Calculations on TiMg2SiO6 (R3) with SevenNet-0 (machine-learned potential) yield a volume of 9.8 Å³/atom. With SevenNet-0 (machine-learned potential), we obtain for zinc tin nitride (R3m) (pressure: 3 GPa) a volume of 13.8 Å³/atom. With PBE, we obtain for GeSi3C3Sn (Pmm2) a volume of 13.8 Å³/atom. With PET-MAD-S 1.6 (machine-learned potential), we obtain for SnHfW2Se8 (C2/m) a volume of 24.6 Å³/atom. With PBE, we obtain for Al3InNAs3 (Cm) a volume of 21.6 Å³/atom. With PET-MAD-S 1.6 (machine-learned potential), we obtain for Heusler SnCuNi2 a volume of 13.0 Å³/atom. In experiments on it, the volume is 13.05 Å³/atom (diffraction). With PBEsol, we obtain for Al7Cu (C2/m) (pressure: 1.5 GPa) a volume of 15.2 Å³/atom. With rSCAN, we obtain for half-Heusler TiPtSn (F-43m) a volume of 19.7 Å³/atom. In the lab, TiPtSn (F-43m) shows a volume of 19.48 Å³/atom (diffraction). Calculations on SnMgO2 (P4mm) with PBE+D3(BJ) yield a volume of 17.1 Å³/atom. Calculations on CsCl-type RuSi (Pm-3m) with PET-MAD-S 1.6 (machine-learned potential) yield a volume of 12.4 Å³/atom. Calculations on AlBaSi (P-6m2) (ε_biax = -1.5% in the (0001) plane) with PBEsol yield a volume of 26.3 Å³/atom. Calculations on Ga6InAs7 (R3m) (pressure: 6 GPa) with GFN1-xTB (tight binding) yield a volume of 22.2 Å³/atom. With r2SCAN, we obtain for ordered Mg0.5Zn0.5Se (Cm) (ε_biax = +1.6% in the (100) plane) a volume of 24.9 Å³/atom. With PBEsol, we obtain for In3Ga2P5 (R3m) a volume of 23.2 Å³/atom. Calculations on Cd3SeTe2 (Imm2) (-0.75% biaxial strain in the (010) plane) with r2SCAN yield a volume of 32.8 Å³/atom. With PBEsol, we obtain for TaOTe (Pmn21) a volume of 17.6 Å³/atom. Calculations on CuSrOS (Pm) with LDA yield a volume of 16.7 Å³/atom. Calculations on zirconium cobalt hydride (Cmcm) (FM spin arrangement) with vdW-DF-C09 (remark: doubtful) yield a volume of 7.7 Å³/atom. Calculations on α-Si3N4 (P31c) with PET-MAD-S 1.6+D3(BJ) (machine-learned potential) yield a volume of 10.3 Å³/atom. In experiments on it, the volume is 10.49 Å³/atom (diffraction). Calculations on B2 CoFe (Pm-3m) (-3% uniaxial strain along [110]) with PBE yield a volume of 11.3 Å³/atom. In experiments on unstrained CoFe (Pm-3m), the volume is 11.66 Å³/atom (diffraction). Calculations on Fe4TmGe2 (P42/mnm) with PBE yield a volume of 14.0 Å³/atom. With PBE+D3(BJ), we obtain for PtVTe4 (P2/m) (ε_biax = -3% in the (100) plane) a volume of 24.0 Å³/atom. Calculations on Al2AgTi (P4/mmm) with PBE yield a volume of 16.3 Å³/atom. With PET-OMat-S (machine-learned potential), we obtain for Ga2In4NAs5 (C2) a volume of 24.9 Å³/atom.